HSE06 predicts that C54 titanium digermanide (space group Fddd) (remark: without LO-TO splitting) has a highest Γ-point phonon frequency of 318 cm^-1.
AM05 gives tetragonal Mg₂YCo₂ (space group I4/mmm) a net magnetization of 0.10 Bohr magnetons per atom.
r2SCAN+rVV10 gives tetragonal IrCu₈ (space group I4/mmm) a formation energy per atom of 0.05 eV atom⁻¹.
HISS predicts that tetragonal Sc₂TiGaC (space group P4/mmm) has a DOS near EF (about ±0.2 eV) of 0.334 states/eV per atom, a Hill shear modulus of 112.0 GPa, a Young's modulus (Voigt–Reuss–Hill average) of 262.0 GPa, a C11 of 297.3 GPa, a C12 of 29.61 GPa and a C13 of 51.88 GPa.
LDA predicts that orthorhombic In₆PAs₅ (space group C222) has an atomic volume of 27.0 Å³ per atom.
r2SCAN gives cubic Sr₆ZrO₈ (space group Fm-3m) (remark: without LO-TO splitting) a highest Γ-point phonon frequency of 572 cm^-1.
LDA predicts that FeCo2Ga (space group Fm-3m) (-0.75% uniaxial strain along [111]) has a net magnetization of 1.23 Bohr magnetons per atom. When unstrained FeCo2Ga (Fm-3m) is measured, the saturation moment per atom is 1.26 μB.
LDA gives trigonal Ti₅S₂Se₆Te₂ (space group P3m1) (ε_biax = -1% in the (0001) plane) a DOS near EF (about ±0.4 eV) of 0.458 states/eV per atom.
PET-OMAD-S+D3(BJ) (machine-learned potential) predicts that rhombohedral Sr₄N₂HBr (space group R-3m) has an atomic volume of 20.5 Å³ per atom.
LDA gives tetragonal ordered Si₀.₁₂₅Ge₀.₈₇₅ (space group P-4m2) (-2% uniaxial deformation along [110]) (remark: doubtful: the gap is so narrow that the bands may be crossed or inverted) a theoretical minimum vertical band gap of 0.284 eV.
PET-OMat-S (machine-learned potential) predicts that rhombohedral Zn₅S₃SeTe (space group R3m) has a lowest optical-branch frequency at the BZ center (negative for an imaginary mode) of 34.39 cm^-1.
GW (G0W0@r2SCAN) gives trigonal Al₆P₂AsSb₃ (space group P3m1) (at the lattice parameters of Ga₆P₂AsSb₃) a theoretical energy gap of 1.19 eV.
HISS gives orthorhombic FeRuIr₆ (space group Cmmm) (remark: not the ground state) a DOS near EF (about ±0.4 eV) of 0.472 states/eV per atom, a spin polarisation in the vicinity of the Fermi level of 6.40 % and a largest atomic spin magnetic moment of 3.707 Bohr magnetons.
HSE12s predicts that cubic TiIr₃ (space group Pm-3m) (at the lattice parameters of TiNi₃) has a lowest optical-branch frequency at the BZ center (negative for an imaginary mode) of 212.9 cm^-1.
HSE06 predicts that tetragonal HfAgCu (space group I4mm) has a formation energy per atom of 0.00 eV atom⁻¹.
PET-MAD-S 1.6 (machine-learned potential) gives tetragonal Cs₂CaMgAs₂ (space group P-4m2) a Hill shear modulus of 15.16 GPa, a Young's modulus (Voigt–Reuss–Hill average) of 37.21 GPa, a C11 of 50.57 GPa, a C12 of 10.74 GPa, a C13 of 13.42 GPa and a C33 of 31.88 GPa.